crystal; space group; system; method; remark; result; experiment
In1 Mg1 Ru1; Amm2; -3.6% (001) biaxial strain; r2SCAN+D3(BJ); doubtful: the average over energy may be far from the value at the Fermi level itself, and can even change the other way; mean density of states in a window of roughly ±0.2 eV centred on EF 0.375 states/eV per atom; -
Ge1 V8; I4/mmm; -; HSE06; -; mean density of states in a window of roughly ±0.2 eV centred on EF 0.847 states/eV per atom; -
Al3 Ga2 P8 Sc3; Cmm2; -1.6% (001) biaxial strain; HSE06; -; calculated E_gap 1.57 eV; -
MoN (molybdenum mononitride); Pnma; -; MS0; -; mean atomic volume 10.0 A^3/atom; MoN (P63mc): volume 10.01 Å³/atom (diffraction)
Al1 Mg4 O7 Sc1; P6_3/mmc; -; SevenNet-0 (machine-learned potential); -; formation energy from the elements -2.92 eV per atom; -
Nb2 Re1 S4 Se2; P3m1; -; r2SCAN+D3(BJ); -; "mean density of states in a window of roughly ±0.2 eV centred on EF 0.770 states/eV per atom; maximum local spin moment 0.624 Bohr magnetons"; -
Al5 Ni1 Pt1 Ru3; P4mm; -; SevenNet-l3i5 (machine-learned potential); -; "elastic modulus C44 35.48 GPa; ν_VRH 0.383; longitudinal wave velocity of the polycrystalline aggregate 5.365 km/s; aggregate shear-wave velocity VS 2.339 km/s; elastic-constant Debye temperature TD 329.8 K"; -
GaS (gallium(II) sulfide); R-3m; +1% (10-10) biaxial strain; r2SCAN+rVV10; -; reciprocal of the direction-averaged inverse hole effective mass 0.550 m_0; -
Ge1 Mn2 W1; P4/mmm; -; r2SCAN; doubtful: two programs disagree under PBEsol; "real refractive index (589 nm) 4.902; extinction coefficient at 589 nm 4.201"; -
Al4 Pt3 Ru1; P4/mmm; -; HSE06; -; mean atomic volume 14.0 A^3/atom; -
Al4 As10 Ga2 In1 Sc3; C2; -; PBEsol; -; reciprocal of the direction-averaged inverse hole effective mass 0.551 m_0; -
MgV2O6 (magnesium metavanadate); C2/m; -; r2SCAN; doubtful: this method may have relaxed the cell to another structure than the given one; "ρ 3.165 g/cm³; β (conventional cell) 98.13 °"; -